Computed values

formula  space group  functional  shear modulus [GPa]  Young's modulus [GPa]  lab value
Sc2SbAs  P4/nmm  DFT-r2SCAN  48  120  -
CrBO3  Pnma  r2SCAN+U  107  272  -
TiSi2O6  C2/c  DFT-r2SCAN  71  177  -
ThOs<sub>2</sub>P<sub>2</sub>  No. 154  r2SCAN+rVV10  74  198  -
rutile SnO<sub>2</sub>  No. 136  r2SCAN+rVV10  98  256  shear modulus = 101.8 GPa (single crystal, average of measured elastic constants), Young's modulus = 233 GPa
Ca<sub>2</sub>RuH<sub>6</sub>  No. 225  r2SCAN+rVV10  46  111  -
CsRbV<sub>2</sub>F<sub>6</sub>  No. 194  r2SCAN+U  16  41  -
CsCl-type TiTc  -  DFT-r2SCAN  72.8  196  -
NaSc2Ti4Nb4N11  P-3m1  DFT-r2SCAN  163  400  -
NaGeP  No. 186  DFT-r2SCAN  31  75  -
Sr<sub>19</sub>O<sub>18</sub>(O<sub>2</sub>)  No. 85  DFT-r2SCAN  47  118  -
ZnSc<sub>5</sub>Nb<sub>6</sub>O<sub>24</sub>  No. 2  DFT-r2SCAN  66  175  -